First-principles data

When La2PtAu (No. 166) is calculated with PET-OMat-S (machine-learned potential), the bulk modulus is 60 GPa.
We ran r²SCAN on InAl2As3 (Imm2) (-3.6% biaxial strain in the (001) plane) and found that its longest distance from As to its first shell of neighbours is 2.614 Å and its strain normal to the (001) plane is 3.481 %.
We ran HSE on Mg3La (No. 225) (remark: doubtful: the k-mesh, or the interpolation on it, may be too coarse) and found that its density of states within about 0.2 eV of the Fermi level is 0.382 states/eV per atom and its mean Fermi velocity is 7.276 10⁵ m/s.
When Li4NF (No. 166) is calculated with DD-RSH-CAM, the calculated smallest direct gap is 2.790 eV.
When Be3CdZn3Se7 (R3m) is calculated with LDA (remark: doubtful: it includes the strain energy of another functional's geometry), the energy of formation is -0.64 eV/atom.
We ran HSE on Ba4Zn4SiGePb2 (Imm2) and found that its density of states within about 0.4 eV of the Fermi level is 0.269 states/eV per atom and its energy of mixing from Ba2Zn2SiPb and Ba2Zn2GePb in the P-6m2 structure is -0.159 meV/atom.
When Ba2Se2S (No. 2) is calculated with TM, the mean electron mass is 0.39 m_e.
We ran r²SCAN on In4PAs2Sb (P-4m2) (remark: without LO-TO splitting) and found that its top optical phonon is 293 cm-1.
We ran r²SCAN on Cs2KZrOH5 (No. 107) (+1% uniaxial strain along [100], other dimensions held) and found that its lowest optical phonon at the zone centre (negative if imaginary) is 54.08 cm⁻¹, its mean electronic relative permittivity is 2.979 and its long-wavelength refractive index (mean over directions) is 1.726.
When Ag2Ga2S3Te (C2) (+3% biaxial strain in the (001) plane) is calculated with HSE, the lowest optical phonon at the zone centre (negative if imaginary) is 36.34 cm⁻¹.
When Bi (No. 139) is calculated with GGA-PBEsol, the volume is 30.2 Å³/atom. In the lab, Bi (R-3m) shows a volume of 34.99 Å³/atom (4 K, diffraction).
We ran r²SCAN on ZnCd2C3N6 (No. 12) (+2% biaxial strain in the (010) plane) and found that its energy relative to the unstrained cell is 6.825 meV/atom and its mean in-plane stress, positive in tension is 4.392 GPa.